Benchmark for GdI3·9H2O (Pmmn)

Volume. Experiment gives 13.04 Å³/atom (diffraction). Calculations give 12.64 Å³/atom with r2SCAN+rVV10.